formula & symmetry & system & experimental value & method & remark & result \\
\hline
tetragonal SrCaTi$_{2}$O$_{6}$ & I$\bar{4}$2m, #121 & biaxially strained by -3.6% in the (001) plane & - & GGA-PBEsol & - & lowest zone-center optical phonon frequency (negative if imaginary) -132.0 cm-1; average high-frequency dielectric constant 6.292; long-wavelength index of refraction (isotropic average) 2.508; birefringence (n$_{e}$ − n$_{o}$) -0.056 \\
trigonal ZrSe$_{2}$ & P$\bar{3}$m1, #164 & - & - & PBE+D3(BJ) & - & G$_{Hill}$ 26.68 GPa; Hill-averaged Young's modulus 64.04 GPa; elastic constant C$_{11}$ 110.6 GPa; elastic constant C$_{12}$ 22.21 GPa; elastic constant C$_{13}$ 8.79 GPa; elastic constant C$_{33}$ 48.74 GPa \\
wurtzite AlN & P63mc & +1.6% biaxial strain in the (10-10) plane & unstrained AlN (wurtzite, P63mc): band gap 6.2 eV (300 K, direct) & GW (G0W0@PBE) & - & calculated smallest direct gap 5.926 eV \\
Fe3NiB4 & Pm & - & - & GGA-PBEsol & - & mass density 7.258 g cm⁻³; average nearest-neighbor distance ⟨d$_{NN}$⟩ 1.948 Å; unit-cell edge length a 3.952 Å; b-axis length 2.948 Å; c 5.293 Å; cell angle beta (conventional cell) 90.68 deg \\
Y2ZnO4 & R3m & -1.5% biaxial strain in the (11-20) plane & - & GGA-PBE & - & unit-cell edge length a 3.631 Å; c 26.34 Å; mass density 5.014 g cm⁻³; average nearest-neighbor distance ⟨d$_{NN}$⟩ 2.106 Å; minimum distance from Y to its nearest neighbors 2.114 Å; distance from Y to its farthest first-shell neighbor 2.402 Å \\
tetragonal Na$_{2}$TaNbO$_{6}$ & P4/mmm, #123 & - & - & RPBE & without LO-TO splitting & maximum zone-center phonon frequency (no LO-TO splitting) 842 cm-1 \\
In2Al2NAs3 & Pm & - & - & LDA & - & cell volume per atom 20.6 A^3/atom \\
Nb$_{2}$S$_{3}$Se & - & ultrathin sheet & - & GGA-PBE & - & DOS near E$_{F}$ (about ±0.2 eV) 0.840 states/eV per atom \\
trigonal GaAl$_{2}$AsSb$_{2}$ & P3m1, #156 & (11$\bar{2}$0) plane strained biaxially by +2%, remaining dimensions unchanged & - & GGA-PBE & - & average nearest-neighbor distance ⟨d$_{NN}$⟩ 2.616 Å; minimum distance from Ga to its nearest neighbors 2.678 Å; distance from Ga to its farthest first-shell neighbor 2.725 Å \\
tetragonal Mn$_{3}$CuN & P$\bar{4}$m2, #115 & - & Mn3CuN (tetragonal, P4/mmm): ordered moment 2.85 μB (for Mn, Mn I and II sites, approximate) & GGA-PBE & - & DOS near E$_{F}$ (about ±0.4 eV) 0.804 states/eV per atom; largest single-site spin moment (m$_{max}$) 2.800 μ_B \\
Zr3TiS4Se4 & P3m1 & - & - & PET-MAD-S 1.6+D3(BJ) (machine-learned potential) & - & cell volume per atom 23.1 A^3/atom \\
CrB-type YSi & Cmcm & +1.2% biaxial strain in the (100) plane & - & MS2 & - & DOS near E$_{F}$ (about ±0.2 eV) 0.513 states/eV per atom; mean carrier speed at the Fermi energy 4.527 10⁵ m/s \\
tetragonal Sc$_{3}$AlN$_{4}$ & I4/mmm, #139 & - & - & GGA-PBE & - & calculated band gap E$_{g}$ 0.36 eV \\
monoclinic In$_{3}$SbS$_{2}$Se$_{4}$ & Cm, #8 & under uniaxial strain of +1% in the [100] direction & - & PBE+D3(BJ) & - & cell volume per atom 25.2 A^3/atom \\
cubic SrTiO$_{3}$ & - & - & volume 11.91 Å³/atom (diffraction) & r²SCAN & - & cell volume per atom 12.0 A^3/atom \\
tetragonal IrCoSi$_{2}$ & P4/mmm, #123 & - & - & PET-OMat-S (machine-learned potential) & doubtful: it relaxed to a cell whose proportions differ from the given one's by over 8% & G$_{Hill}$ 49.10 GPa; Hill-averaged Young's modulus 137.0 GPa; elastic constant C$_{11}$ 338.3 GPa; elastic constant C$_{12}$ 133.3 GPa; elastic constant C$_{13}$ 193.9 GPa; elastic constant C$_{33}$ 250.0 GPa \\